Calculated properties

CaMg2La (Fm-3m); v2-sregTM; density of states within about 0.2 eV of the Fermi level: 0.934 states/eV per atom; mean Fermi velocity: 3.519 10⁵ m/s
D03 Mn3Ge; DFT-PBEsol (remark: doubtful); volume: 11 Å³ per atom
Ir4N (Pm-3m); DFT-r2SCAN (remark: doubtful: two programs disagree under PBEsol); shear modulus (Hill average): 57.92 GPa; Young's modulus (Hill average): 164.0 GPa; elastic constant C11: 502.6 GPa; elastic constant C12: 235.7 GPa; Poisson's ratio (Hill average): 0.416; longitudinal speed of sound in a polycrystal: 4.540 km/s
Ti3Sn (Pm-3m); DFT-PBEsol; volume: 17 Å³ per atom
V2CoNi2Si4 (P3m1); vdW-DF-cx; magnetic moment: 0.2 μB per atom
t-selenium; MACE-MPA-0+D3(BJ) (machine-learned potential); shear modulus (Hill average): 7.23 GPa; Young's modulus (Hill average): 19.41 GPa; energy relative to the P3221 structure: 0.00 meV/atom; Poisson's ratio (Hill average): 0.343; vs expt.: shear modulus = 6.6 GPa (trigonal gray, polycrystal), Young's modulus = 23.4 GPa (trigonal, isotropic value calculated from elastic data), Poisson's ratio = 0.27 (trigonal, isotropic value calculated from elastic data)
Sr2PbO4 (strontium orthoplumbate) (P21/c); M08-SO; theoretical band gap: 5.7 eV; vs expt.: Sr2PbO4 (Pbam): optical gap = 1.75 eV (roughly, at room temperature, by diffuse reflectance, on a powder)
GeBi2S4 (I-4m2); SevenNet-l3i5 (machine-learned potential); lowest optical phonon at the zone centre (negative if imaginary): -159.2 cm⁻¹
Ti3Fe (P63/mmc); DFT-HSE06; density of states within about 0.2 eV of the Fermi level: 0.809 states/eV per atom
Mn3Co3Ni2 (Immm), +2% biaxial strain in the (100) plane; HSE12s; theoretical band gap: 0.0 eV
Cs2PdHgBr6 (I4/mmm), -2% uniaxial strain along [100]; evGW0@PBEsol; theoretical band gap: 2.5 eV
C16H12Se2 (P21); HSE06+D3; theoretical smallest direct gap: 3.243 eV; hole mass (harmonic mean over directions): 3.414 m_e